Relaxed structures from a DFT study of SiGe (F-43m) with Zn on 6.25% of the Ge sites (1.5×10²¹ cm⁻³); ordered alloy, periodic array of neutral dopants, at the undoped r2SCAN lattice

They can include metastable forms, forms that only their symmetry keeps from distorting, and reference structures, such as a clean host or a free molecule. Many lattices were held, and may come from another functional.

A doped cell (Ge15ZnSi16), relaxed in r2SCAN on the undoped crystal's lattice:
{"group": "I-43m", "cell": {"a": 11.094}, "sites": [["Ge", "6b", 0, 0, 0.5], ["Ge", "24g", 0.0015, 0.2496, 0.2496], ["Si", "8c", 0.1232, 0.1232, 0.1232], ["Si", "24g", 0.1246, 0.1246, 0.6258], ["Zn", "2a", 0, 0, 0]]}
